{"formula": "ordered Cd0.625Mg0.375S0.875Te0.125", "sg": "Cm", "xc": "PBEsol", "cell volume per atom [Å3/atom]": 25.0}
{"formula": "TaSn3S5Te3", "sg": "P3m1", "xc": "rev-vdW-DF2", "cell volume per atom [Å3/atom]": 24.8}
{"formula": "U2Co3Al", "sg": "P6_3/mmc", "xc": "SevenNet-0 (machine-learned potential)", "cell volume per atom [Å3/atom]": 14.5}
{"formula": "NaAu3HfTe4", "sg": "P-43m", "case": "ε_biax = +2.4% in the (001) plane", "xc": "HSE06", "cell volume per atom [Å3/atom]": 31.9}
{"formula": "ZnSe", "sg": "P6_3/mmc", "xc": "PET-OMat-S (machine-learned potential)", "cell volume per atom [Å3/atom]": 19.6, "experiment": "ZnSe (F-43m): volume = 22.55 Å³/atom (diffraction)"}
{"formula": "Zr2PtS6", "sg": "P-31m", "case": "+2% biaxial strain in the (0001) plane", "xc": "HSE06+D3", "cell volume per atom [Å3/atom]": 22.8}
{"formula": "C14 TaCo2", "sg": "P6_3/mmc", "case": "ε_biax = +1% in the (0001) plane", "xc": "PET-OMat-S (machine-learned potential)", "cell volume per atom [Å3/atom]": 12.8, "experiment": "unstrained TaCo2 (Fd-3m): volume = 12.59 Å³/atom (diffraction)"}
{"formula": "ordered CdS0.5Te0.5", "sg": "R3m", "xc": "optPBE-vdW", "cell volume per atom [Å3/atom]": 31.2}
{"formula": "Zr2Rh4NiIr", "sg": "Cmmm", "xc": "MACE-MPA-0 (machine-learned potential)", "cell volume per atom [Å3/atom]": 15.4}
{"formula": "Cd3AsCl2Br", "sg": "Pm", "xc": "PBEsol", "cell volume per atom [Å3/atom]": 32.8}
{"formula": "NbW2S8", "sg": "P-3m1", "xc": "rev-vdW-DF2", "cell volume per atom [Å3/atom]": 23.8}
{"formula": "Ni5In2", "sg": "Cccm", "case": "ε_biax = +1.5% in the (001) plane", "xc": "HSE06", "cell volume per atom [Å3/atom]": 13.5}